Computed values

At the r2SCAN level, Nb2ON2F [C2/m, #12] shows a modulus of rigidity of 56 GPa and a Young modulus of 147 GPa.
At the r2SCAN+rVV10 level, In3MgLiP4 [I222, #23] shows a formation enthalpy of -0.48 eV atom⁻¹.
At the Boltzmann equation in r2SCAN level, Zn2MgO3 [Imm2, #44] (temperature: 300) shows a direction-averaged lattice contribution to the thermal conductivity at 300 K from Boltzmann transport theory at the r2SCAN level of 34.13 W/m·K, a lattice thermal conductivity along the least conductive direction at 300 K (r2SCAN) of 30.2 W/m·K, a ratio of maximum to minimum directional lattice thermal conductivity at 300 K from the Boltzmann transport equation with the r2SCAN functional of 1.29, an average frequency-normalised phonon linewidth at 300 K (Boltzmann transport, r2SCAN) of 0.96 % and a proportion of κL due to wave-like phonon tunnelling at 300 K (Boltzmann equation, r2SCAN) of 0.86 %.
At the PBEsol level, YBO3 [R-3c, #167] shows a compression modulus of 146 GPa. In the lab, YBO3 (monoclinic pseudo-vaterite, C2/c) shows a bulk modulus of 164 GPa (high-pressure powder XRD).